- orthorhombic V4SiC2 (#63): r²SCAN computed band gap Eg 0.0 eV
- ZrNbO4F (P2221), (100) surface: r2SCAN+rVV10 depth of the conduction band minimum below the vacuum level in semilocal DFT 4.84 eV, semi-local DFT ionization potential (IP) 8.41 eV
- monoclinic InSeS (#14): rev-vdW-DF2 volumetric mass density 4.83 g/cc, energy above the convex hull of competing phases 91 meV atom⁻¹
- rhombohedral Mg-Au-Al compound Mg8Au6Al (#148): r²SCAN heat of formation -0.5 eV atom⁻¹
- orthorhombic yttrium molybdenum carbide YMoC2(102) (#62): r²SCAN surface energy γ 1.8 J/m2
- LiPdPt6 (Fm-3m), (110) surface: r²SCAN electron work function 5.0 eV
- monoclinic magnesium cadmium selenide Mg2CdSe3 (#9): an optimally tuned hybrid (PBE-based) tuned short-range exact-exchange mixing parameter 38.5 %, WF spread Ω for the orbital used to tune the hybrid 2.60 Å²
- tetragonal sodium aluminum telluride NaAlTe2 (#140): HISS computed electronic band gap at the HISS level 2.35 eV, computed difference between the lowest direct and fundamental band gaps (E_dir − Eg) in HISS 0.01 eV
- tetragonal ZnBeGe2As4 (#121): r2SCAN+rVV10 shear modulus 51 GPa, elastic modulus 125 GPa
- monoclinic lithium chromium vanadium oxide Li3Cr2VO6 (#12): r2SCAN+U heat of formation -2.4 eV atom⁻¹
- tetragonal holmium iron germanide HoFe2Ge2 (#139): r²SCAN heat of formation -0.5 eV atom⁻¹
- Sc2Si2O7 (P-1), (102) surface: r²SCAN surface energy γ 1.0 J/m2
- rhombohedral GaCdSbTe (#160): the study of doping limits (r2SCAN, against HSE06's band edges) n-type Fermi-level pinning position below the conduction band edge -0.497 eV, p-type doping limit relative to the valence band maximum -0.06 eV
- half-Heusler CoZrSb (#216): r²SCAN shear modulus 86 GPa, elastic modulus 216 GPa; vs expt.: Young's modulus 207 GPa (sound velocities)
- α-MnAs (P63/mmc): OFR2 (remark: the magnetic order is undecided) largest atomic magnetic moment 3.08 Bohr magnetons, saturation magnetisation μ_0M_s 1.13 T, absolute value of the spin polarization at EF 10 %, lowest energy among non-FM spin configurations, referenced to FM 4 meV per magnetic atom; vs expt.: ordered moment 3.3 μB (for Mn, 4 K, neutron diffraction), saturation magnetisation 0.842 T (298 K)
- cubic scandium zirconium oxide ScZr3O (#221): RPA on RPBE's orbitals, for r2SCAN's lowest face RPA surface energy 1.63 J/m2